DFT results

compound; space group; case; method; remark; result; measured
orthorhombic TaPt3; Pmmn, #59; -; r²SCAN+rVV10; -; computed bandgap energy 0.00 eV; -
tetragonal magnesium germanium arsenide; I-42d, #122; -; HSE06; -; E_f -0.34 eV per atom; -
Fe8Ga; R-3; (2-1-13) surface; r2SCAN; -; work function 4.75 eV; -
Ga2AlAsSe3; Cm; (010) surface; HSE06, as a correction to r²SCAN+rVV10; -; "HSE06 ionisation potential (IP) 5.86 eV; HSE06 electron affinity of the most stable surface 4.25 eV"; -
NiAs-type vanadium phosphide; P6_3/mmc, #194; -; r2SCAN; -; cell volume per atom 14.0 Å3/atom; volume = 13.62 Å³/atom (diffraction)
hexagonal Mn6GaGe; P-6m2, #187; -; r2SCAN; -; computed bandgap energy 0.00 eV; -
monoclinic Hf3CS3; P2_1/m, #11; -; r2SCAN; -; bulk modulus K 98 GPa; -
hexagonal CsHgBi; P6_3/mmc, #194; -; r²SCAN+rVV10; -; E_f -0.41 eV per atom; -
cubic Laves phase CaPt2 (110) surface; -; -; PBEsol; -; E_surf 1.56 J m-2; -
monoclinic Sr5As2P6; C2/m, #12; -; r²SCAN+rVV10; -; computed minimum vertical gap between the valence and conduction bands 1.39 eV; -
cubic Ni3In7; Im-3m, #229; -; r2SCAN; -; total magnetic moment per atom 0.00 μB per atom; -
tetragonal ZrTaCN; P4/mmm, #123; -; r2SCAN; -; cell volume per atom 11.6 Å3/atom; -
CuAu-I In0.5Al0.5As; -; -; r2SCAN; -; computed bandgap energy 1.20 eV; -
KMoN2; I-42d; -; r2SCAN; -; "G-modulus 18 GPa; elastic modulus 50 GPa"; -
W8Cr; I4/mmm; dilute Ru solute; r2SCAN; -; "Ru solution energy E_sol 0.31 eV; Ru dissolution enthalpy under solute-saturated conditions 0.38 eV; relaxation volume of the Ru solute 2.0 Å3"; -
orthorhombic Cs2SnP2; Ibam, #72; -; r²SCAN+rVV10; another defect is cheaper; formation energy of the most stable exchange antisite pair 4.09 eV; -
monoclinic Ge4SiS6; Cc, #9; -; G0W0 from r²SCAN (with r²SCAN's spin-orbit coupling added); -; "computed G0W0+SOC direct band gap 2.54 eV; computed direct QP gap minus fundamental QP gap (G_0W_0, SOC included) 0.12 eV"; -
tetragonal Ba5Sb2O2; P4/mmm, #123; -; HSE06; -; computed minimum vertical gap between the valence and conduction bands 0.89 eV; -
tetragonal Cs2Ag2TiS4; P4_2/mcm, #132; -; r2SCAN; -; bulk modulus K 26 GPa; -
löllingite (iron diarsenide); -; -; HSE06; -; computed bandgap energy 1.31 eV; band gap = 0.22 eV (298 K)
triclinic calcium carbonate; P-1, #2; -; PBEsol ΔSCF, scaled to measurement; -; est. first 4f-to-5d transition energy of Ce(III) in absorption 3.75 eV; -
tetragonal ZrTaN2 (001) surface; P4/mmm, #123; -; r2SCAN; -; E_surf 1.51 J m-2; -
cubic Ti2TcCo; Fm-3m, #225; -; r2SCAN; -; "ρ 7.54 g cm⁻³; energy relative to competing phases -38 meV atom⁻¹; atomization energy per atom 5.60 eV per atom; DOS at E_F 0.32 per eV per atom"; -
monoclinic Cu2GaAlSe2S2; C2, #5; -; r2SCAN; -; E_f -0.75 eV per atom; -